Calculated properties

Calculations on YAlCO (space group P63mc) with r2SCAN meta-GGA yield a volume per atom of 13.4 Å3/atom.
With r2SCAN meta-GGA, we obtain for RbSrSb (space group P4/nmm, #129) a volume per atom of 46.2 Å3/atom.
With r2SCAN meta-GGA, we obtain for AlB$_{5}$N$_{6}$ (space group C2, #5) a volume per atom of 6.6 Å3/atom.
Calculations on ScSbS$_{3}$ (space group P2$_{1}$/m, #11) with r2SCAN+D3(BJ) yield a volume per atom of 23.1 Å3/atom.
With DFT (PBEsol), we obtain for Ti$_{3}$Ru (space group Immm, #71) a volume per atom of 15.2 Å3/atom.
Calculations on ordered YSe$_{0.25}$S$_{1.75}$ (space group P1, #1) with HSE06 hybrid DFT yield a volume per atom of 23.3 Å3/atom.
With DFT (PBEsol), we obtain for TiNb$_{5}$Ge$_{3}$ (space group R3, #146) a volume per atom of 17.6 Å3/atom.
With DFT (PBEsol), we obtain for Sr$_{4}$CdInSi$_{2}$ (space group Pmm2, #25) a volume per atom of 30.8 Å3/atom.
With PET-MAD-S 1.6 (machine-learned potential), we obtain for Ag$_{2}$GaAl$_{6}$ (space group C2/m, #12) (remark: doubtful) a volume per atom of 16.2 Å3/atom.
Measurements on ZnTe (P63mc) find a volume of 27.59 Å³/atom (diffraction). Calculations on wurtzite zinc telluride (space group P6$_{3}$mc, #186) with r2SCAN meta-GGA yield a volume per atom of 28.6 Å3/atom.
Measurements on CaGeO3 (Pnma) find a volume of 10.32 Å³/atom (diffraction). Calculations on calcium metagermanate (CaGeO$_{3}$) (space group R$\bar{3}$, #148) with DFT (PBEsol) yield a volume per atom of 11.6 Å3/atom.
With r2SCAN meta-GGA, we obtain for WTi$_{3}$C$_{4}$ (space group I4/mmm, #139) a volume per atom of 10.1 Å3/atom.